How well do first-principles methods describe Li2CdSnS4 (Pmn21)?

Volume
- calculated, HSE06+D3: 21.55 Å³/atom
- calculated, SevenNet-0 (machine-learned potential): 23.46 Å³/atom
- calculated, PET-OMAD-S (machine-learned potential): 22.34 Å³/atom
- calculated, HSEsol: 22.18 Å³/atom
- calculated, r²SCAN+rVV10: 22.45 Å³/atom
- calculated, PBE: 23.39 Å³/atom
- calculated, HSE06: 22.85 Å³/atom
- calculated, PBEsol: 22.34 Å³/atom
- calculated, PET-MAD-S 1.6 (machine-learned potential): 22.83 Å³/atom
- calculated, r2SCAN: 22.83 Å³/atom
- measured: 22.48 Å³/atom (296 K, diffraction)

Band gap
- calculated, PBEsol: 1.92 eV
- calculated, r2SCAN: 2.47 eV
- calculated, HSEsol: 3.01 eV
- calculated, DD-RSH-CAM with spin-orbit coupling: 3.86 eV
- calculated, LDA: 1.84 eV
- calculated, r²SCAN+rVV10: 2.46 eV
- calculated, QSGW with the vertex: 3.84 eV
- calculated, G0W0 with spin-orbit coupling: 3.65 eV
- calculated, rev-vdW-DF2: 2.01 eV
- calculated, PBE0@PBE: 3.74 eV
- calculated, revPBE: 2.16 eV
- calculated, mBJ: 3.16 eV
- calculated, HSE06: 3.07 eV
- calculated, PBE: 1.92 eV
- measured: 3.26 eV (orthorhombic)